First-principles data

* (11-20) ordered Mg0.75Zn0.25O surface in R-3m, rhombohedral, film 4.5 angstroms in thickness: r2SCAN+D4 calculated smallest direct gap 1.114 eV
* (010) γ-tellurium dioxide surface in P212121, orthorhombic, film 5.1 angstroms in thickness: DFT-PBE calculated smallest direct gap 3.089 eV [expt.: bulk TeO2 (alpha-TeO2 (paratellurite), P41212): smallest direct gap = 3.79 eV (powder, diffuse reflectance spectroscopy)]
* PbZnO2 in P4mm, tetragonal: DFT-HSE06 calculated smallest direct gap 3.231 eV
* (100) Al3P2As surface in Pmn21, orthorhombic, film 7.9 angstroms in thickness: HSE06@PBE calculated smallest direct gap 2.348 eV
* (11-20) Pb2SnS2Se surface in P3m1, trigonal, film 4.3 angstroms in thickness: HSEsol calculated smallest direct gap 2.156 eV
* (100) ordered PbS0.8Se0.2 surface in C2/m, monoclinic, film 12.3 angstroms in thickness: DFT-r2SCAN calculated smallest direct gap 1.265 eV
* (0001) α-quartz silica surface, film 7.3 angstroms in thickness: HSEsol calculated smallest direct gap 5.252 eV [expt.: bulk SiO2 (P42/mnm): optical gap = 8.75 eV (single crystal, 290 K, optical absorption threshold)]
* cesium strontium bromide (CsSrBr3) in Pnma, orthorhombic, (100) surface plane, film 8.4 angstroms in thickness: PBE+D4 calculated smallest direct gap 4.204 eV
* (010) ordered In0.5Sc0.5N surface in Pna21, orthorhombic, film 7.0 angstroms in thickness: RPBE calculated smallest direct gap 1.952 eV
* (110) chalcopyrite magnesium silicon arsenide surface, film 10.5 angstroms in thickness: HSE06@PBE calculated smallest direct gap 1.577 eV [expt.: bulk MgSiAs2 (I-42d): band gap = 1.83 eV]
* ZrSSe in Cm, sheet, 2 layers: DFT (LDA) calculated smallest direct gap 0.638 eV
* SnSiO4 in C2221, (110) surface, 15.3 Å film: r2SCAN+D3(BJ) calculated smallest direct gap 3.446 eV
* (001) rutile hafnium oxide surface, film 6.4 angstroms in thickness: HSE06@PBE calculated smallest direct gap 5.824 eV [expt.: bulk HfO2 (monoclinic, P21/c): smallest direct gap = 5.61 eV (powder, 300 K, diffuse reflectance)]
* Al2NP in P3m1, trigonal: HSEsol calculated smallest direct gap 0.178 eV
* tin dioxide (SnO2) in Pbca, orthorhombic: DFT-r2SCAN calculated smallest direct gap 1.942 eV [expt.: SnO2 (P42/mnm): band gap = 3.7 eV (n-type)]
* (010) MgHf2O5 surface in Cmcm, orthorhombic, film 10.3 angstroms in thickness: HSEsol calculated smallest direct gap 5.052 eV
* cadmium telluride (CdTe), (110) surface plane, film 4.5 angstroms in thickness: DFT-HSE06 calculated smallest direct gap 2.797 eV [expt.: bulk CdTe (F-43m): band gap = 1.56 eV (bulk)]
* beta-hafnium nitride bromide in R-3m, rhombohedral, nanosheet, 1-layer-thick film: r2SCAN+rVV10 calculated smallest direct gap 2.760 eV
* Sn3ZnO4 in Pmm2, sheet, 2 layers: DFT (LDA) calculated smallest direct gap 1.627 eV
* BiSbSeTe2 in R3m, rhombohedral, nanosheet, 2 monolayers: PBEsol+D3(BJ) calculated smallest direct gap 0.510 eV
* ordered Cd0.5Hg0.5Te in P3m1, trigonal: B3LYP+D4 calculated smallest direct gap 0.880 eV
* AlBN2 in P3m1, (11-20) surface, 7.1 Å film: HSE06@PBE calculated smallest direct gap 3.632 eV
* WMoSe4 in C2/m, sheet, 2 layers: HSEsol calculated smallest direct gap 1.871 eV [expt.: bulk WMoSe4 (alloy, P63/mmc): smallest direct gap = 1.6 eV (80 K, reflectance)]
* wurtzite SnC in P63mc, (11-20) surface, 10.7 Å film, hydrogen-capped: HSE06@PBE calculated smallest direct gap 2.771 eV